Calculations on Pb3(B3O7)(NO3) (Pnma) with PBEsol yield an E_form of -1.67 eV per atom. With r2SCAN, we obtain for monoclinic K3Cr2P3S12 (P2_1/c) a cohesion energy of 3.66 eV per atom. Calculations on cubic potassium mercuricyanide (K2Hg(CN)4) (Fd-3m) with r2SCAN yield a polycrystalline shear modulus G of 2.66 GPa, an isotropic Young's modulus of 7.59 GPa, a polycrystalline Poisson's ratio ν of 0.427, an elastic stiffness coefficient c11 of 22.3 GPa, an elastic stiffness coefficient c12 of 14.7 GPa and an elastic stiffness coefficient c13 of 14.7 GPa. Calculations on YbTe (Fm-3m) with B3LYP yield a calculated minimum direct band gap of 2.33 eV. Calculations on perovskite dysprosium ferrite with PBE0 (remark: in its own antiferromagnetic order; 4f moments left out) yield a magnetic moment of 0.00 μ_B/atom. In experiments on Ni2MnGa (Fm-3m), a = 5.82 Å (L2_1 Heusler, austenite, above martensitic transformation, approximate, neutron diffraction). With r²SCAN0, we obtain for L21 Ni2MnGa a lattice parameter a of 5.835 angstrom. As measured, K3B6O10Br (R3m) has a volume of 13.08 Å³/atom (293 K, diffraction). Calculations on K3B6O10Br (R3m) with r2SCAN yield a volume per atom of 13.1 A^3/atom. Experiment gives YFe2 (Fd-3m) an ordered moment of 1.77 μB (MgCu2 type, for Fe). With LDA, we obtain for cubic Laves phase YFe2 a spin magnetic moment μS on the yttrium atom of 0.19 Bohr magnetons and a spin magnetic moment μS on the iron atom of 1.48 Bohr magnetons. With RPBE, we obtain for filled skutterudite LaFe4Sb12 an E_form of -0.18 eV per atom. With HSEsol, we obtain for tetragonal bismuth copper selenium oxide (BiCuOSe) (P4/nmm) a volume per atom of 16.7 A^3/atom. In experiments on Mg2Ge (Fm-3m), the C44 is 46.5 GPa. With BEEF-vdW, we obtain for antifluorite dimagnesium germanide an elastic stiffness coefficient c33 of 107 GPa, an elastic stiffness coefficient c44 of 42.9 GPa and an elastic stiffness coefficient c66 of 42.9 GPa. Experimentally, SiP (Cmc21) has a volume of 20.64 Å³/atom (293 K, diffraction). Calculations on o-silicon monophosphide with optB86b-vdW yield a volume per atom of 20.6 A^3/atom. In experiments on K2WO4 (C2/m), a = 12.39, b = 6.105, c = 7.56 Å (crystal structure determination, on the paper's own axes). With r²SCANh, we obtain for K2WO4 (C2/m) a lattice parameter a of 12.364 angstrom, a b-axis lattice constant of 6.085 angstrom, a cell parameter along the c axis of 7.520 angstrom and a β of 115.76 °. In experiments on BaS (Fm-3m), a = 6.386 Å (powder, XRD). Calculations on rock-salt BaS (Fm-3m) with r2SCAN yield a lattice parameter a of 6.425 angstrom. As measured, KPb2Cl5 (P21/c) has a band gap of 4.79 eV (monoclinic). With HSE06, we obtain for monoclinic potassium lead chloride (KPb2Cl5) (P2_1/c) (remark: it relaxed far from the starting structure) a calculated Eg of 4.65 eV. When Hf2SnC (P63/mmc) is measured, a = 3.32, c = 14.39 Å (211 MAX phase). Calculations on hafnium tin carbide MAX phase with MS2 yield a lattice parameter a of 3.311 angstrom and a cell parameter along the c axis of 14.417 angstrom. In the lab, Ba2BiFeS5 (Pnma) shows a band gap of 1.28 eV (orthorhombic Pnma, powder, UV-vis-NIR absorption). Calculations on orthorhombic Ba2BiFeS5 (Pnma) with HSEsol yield a calculated Eg of 2.14 eV. Experimentally, TlHgCl3 (Pnma) has a band gap of 2.74 eV (single crystal, 292 K, optical absorption edge). Calculations on orthorhombic TlHgCl3 (Pnma) (on the r2SCAN+rVV10 structure) with QSGW yield a calculated minimum direct band gap of 5.07 eV. When ZrO2 (Fm-3m) is measured, a = 5.124 Å (cubic). With PBE+D3, we obtain for cubic ZrO2 (Fm-3m) a lattice parameter a of 5.088 angstrom. Calculations on vacancy-ordered double perovskite Rb2TeBr6 (Fm-3m) (on the r2SCAN+rVV10 structure) with r²SCAN0 yield a calculated minimum direct band gap of 3.51 eV. With PBE, we obtain for rhombohedral dipotassium magnesium dicarbonate (K2Mg(CO3)2) (R-3m) a volume per atom of 12.7 A^3/atom. Measurements on Sr2InNbO6 (P21/c) find a = 5.733, b = 5.748 Å (X-ray powder diffraction, on the paper's own axes). With r²SCANh, we obtain for Sr2InNbO6 (P21/c) a lattice parameter a of 5.721 angstrom, a b-axis lattice constant of 5.751 angstrom, a cell parameter along the c axis of 9.921 angstrom and a β of 125.30 °. With HSE06, we obtain for rhombohedral indium trihydroxide (In(OH)3) (R-3) a volume per atom of 9.1 A^3/atom. Measurements on CuSbS2 (Pnma) find a = 6.016, b = 3.797, c = 14.499 Å (diffraction, on the paper's own axes). With r²SCAN-L, we obtain for chalcostibite copper antimony disulphide (Pnma) a lattice parameter a of 6.098 angstrom, a b-axis lattice constant of 3.800 angstrom and a cell parameter along the c axis of 14.660 angstrom.